Measurements on BiPS4 (Ibca) find a = 10.601, b = 11.112, c = 19.661 Å (diffraction, on the paper's own axes). At the vdW-DF-cx level, orthorhombic bismuth tetrathiophosphate (space group Ibca, orthorhombic) shows a unit-cell edge length a of 10.888 Å, a cell parameter along the b axis of 10.656 Å and a lattice parameter c of 19.242 Å.
In the lab, CuGaTe2 (I-42d) shows a band gap of 1.18 eV (chalcopyrite). At the revPBE level, chalcopyrite copper gallium ditelluride (space group I-42d, tetragonal) shows a calculated band gap Eg of 0.13 eV.
Experimentally, Ti2Ga (P63/mmc) has a formation enthalpy of -117 kJ/mol (give or take 0.015, by high-temperature direct synthesis calorimetry). According to MACE-MPA-0 (a learned potential that was trained on PBE), at its own relaxed structure and not DFT's, hexagonal Ti2Ga (space group P63/mmc, hexagonal) has a heat of formation of -0.42 eV atom⁻¹.
At the r²SCANh level, monoclinic CuCd(SeO3)2 (space group P21/c, monoclinic) shows a calculated direct band gap of 3.25 eV.
Measurements on CaTa2O6 (phase not stated) find a band gap of 4.0 eV. At the r²SCAN with independent particles and HSE06's gap, where absorption reaches 1 per μm level, orthorhombic calcium metatantalate (space group Pnma, orthorhombic) (at the r2SCAN geometry) shows a calculated opt. band gap of 5.30 eV.
Experimentally, TiRu (Pm-3m) has a formation enthalpy of -154 kJ/mol, or -0.798 eV per atom (by calorimetry). At the rVV10 level, B2 TiRu shows a heat of formation of -0.75 eV atom⁻¹.
As measured, CdCl2 (R-3m) has a formation enthalpy of -391.5 kJ/mol (C19, 298.15 K). At the HSE06 level, rhombohedral cadmium(II) chloride (space group R-3m, rhombohedral) shows a heat of formation of -1.24 eV atom⁻¹.
According to vdW-DF2, half-Heusler titanium cobalt antimonide (space group F-43m, cubic) has a local spin moment on Ti of 0.00 μ_B and a local spin moment on Co of 0.00 μ_B.
In experiments on TiOBr (Pmmn), the optical gap is 2.0 eV (roughly, between 4 and 300 K, by optical transmittance, on a single crystal). At the vdW-DF3-opt2 level, TiOBr (space group Pmmn) shows a calculated band gap Eg of 0.00 eV.
At the rVV10 level, Fe2Mo3O8 (space group P63mc) (remark: in its own antiferromagnetic order) shows a magnetic moment per atom of 0.00 Bohr magnetons per atom.
At the B3LYP level, orthorhombic LaNi12B6 (space group Cmc21, orthorhombic) shows a magnetic moment per atom of 0.00 Bohr magnetons per atom.
In experiments on BeAlSiO4(OH) (P21/c), c = 4.633 Å (euclase, monoclinic, single crystal, 300 K, P21/a setting, single-crystal XRD, on the paper's own axes). According to optB86b-vdW, BeAlSiO4(OH) (space group P21/c) has a unit-cell edge length a of 4.655 Å, a cell parameter along the b axis of 14.379 Å, a lattice parameter c of 4.805 Å and a crystallographic angle β of 100.21 degrees.
According to HSE06, rhombohedral rhenium(III) chloride (space group R-3m, rhombohedral) (remark: it relaxed far from the starting structure) has a calculated direct band gap of 1.84 eV.
When MnF2 (P42/mnm) is measured, the longitudinal speed of sound is 5.777 km/s (rutile, 298 K, isotropic Hill average from single-crystal elastic constants, ultrasonic pulse), the transverse speed of sound is 2.764 km/s (rutile, 293 K, Hill average of single-crystal constants, pulse ultrasonic) and the Debye temperature is 397.5 K (rutile, 298 K, from elastic constants, from Hill average sound velocities at room temperature, ultrasonic pulse). At the vdW-DF2 level, rutile-type manganese difluoride shows a sound velocity, longitudinal of 5.66 km s⁻¹, a shear-wave speed of 2.64 km s⁻¹ and a Debye temperature θD of 358 K.
At the BLYP level, corundum-type Mg4Ta2O9 (space group P-3c1) shows a high-frequency dielectric constant of 3.75.
According to r²SCAN+D4, B2 YIr (space group Pm-3m) (remark: in its own antiferromagnetic order) has a magnetic moment per atom of 0.00 Bohr magnetons per atom.
According to r2SCAN, tetragonal NaAlGe (space group P4/nmm, tetragonal) has an energy required to separate the solid into free neutral atoms of 3.11 eV atom⁻¹.
According to r²SCAN+D3, orthorhombic gadolinium scandium oxide (space group Pnma, orthorhombic) has a heat of formation of -3.85 eV atom⁻¹.
In experiments on Ag2Mo2O7 (P-1), the smallest direct gap is 2.71 eV (diffuse reflectance). According to HSEsol, triclinic disilver dimolybdate has a calculated direct band gap of 3.17 eV.
In experiments on Sn2P2S6 (Pc), a = 9.378, b = 7.488, c = 6.513 Å (ferroelectric monoclinic Pn, Pn setting, x-ray diffraction, on the paper's own axes). According to SCAN, monoclinic tin hypothiodiphosphate (space group Pc, monoclinic) has a unit-cell edge length a of 6.587 Å, a cell parameter along the b axis of 7.558 Å, a lattice parameter c of 11.717 Å and a crystallographic angle β of 123.86 degrees.
Experiment gives K2Hg3Sn2S8 (Aea2) a volume of 27.20 Å³/atom (293 K, diffraction). At the BLYP level, α-K2Hg3Sn2S8 shows a volume of 33.1 Å³/atom.
According to r²SCAN+D3, monoclinic Na7Co2O6 (space group C2/c, monoclinic) (remark: in its own antiferromagnetic order) has a magnetic moment per atom of 0.00 Bohr magnetons per atom.
According to HSEsol, orthorhombic lithium metagermanate (space group Cmc21, orthorhombic) has a high-frequency dielectric constant of 2.79.
When AgIO3 (Pca21) is measured, the band gap is 3.4 eV (approximate value). According to RPBE, orthorhombic silver(I) iodate (space group Pca21, orthorhombic) has a calculated direct band gap of 2.61 eV.
Experimentally, InSe (R3m) has a formation enthalpy of -118 kJ/mol (at 298 K). At the r²SCAN+rVV10 level, gamma-indium(II) selenide (space group R3m, rhombohedral) shows a heat of formation of -0.65 eV atom⁻¹.
Experimentally, NiWO4 (P2/c) has an ordered moment of 2.25 μB (for Ni, by neutron diffraction, on a single crystal). According to RPBE, wolframite nickel(II) tungstate has a local spin moment on Ni of 1.54 μ_B.
Measurements on CeRhAs (Pnma) find a = 7.535, b = 4.308, c = 7.365 Å (on the paper's own axes). At the vdW-DF3-opt2 level, orthorhombic CeRhAs (space group Pnma, orthorhombic) shows a unit-cell edge length a of 7.454 Å, a cell parameter along the b axis of 4.363 Å and a lattice parameter c of 7.294 Å.
At the HSEsol level, tetragonal europium(II) tungstate (space group I41/a, tetragonal) (remark: of the electrons alone, at long wavelengths) shows a refractive index (RI) of 2.00 and a birefringence of 0.0201.
When CsPb2Br5 (I4/mcm) is measured, a = 8.493, c = 15.179 Å (layered tetragonal, single crystal, 300 K, single-crystal XRD). At the LDA level, tetragonal CsPb2Br5 shows a unit-cell edge length a of 8.260 Å and a lattice parameter c of 14.540 Å.
Experimentally, Bi2Hg3S2Cl8 (C2/m) has a band gap of 3.26 eV (optical measurement). According to G0W0 from r²SCAN, plus r²SCAN's shift by spin-orbit coupling, monoclinic Bi2Hg3S2Cl8 (space group C2/m, monoclinic) (r2SCAN+rVV10 optimized structure) has a calculated direct band gap of 4.06 eV.
In experiments on CdO (Fm-3m), the electronic permittivity is 5.4. According to r²SCAN+D3, rocksalt cadmium(II) oxide has a high-frequency dielectric constant of 5.78.
In the lab, LiH (Fm-3m) shows a highest zone-centre phonon of 592 cm⁻¹ (zone-centre TO phonon). According to r²SCAN+D4, NaCl-type lithium hydride (remark: without LO-TO splitting) has a maximum zone-center phonon frequency (no LO-TO splitting) of 609 cm⁻¹.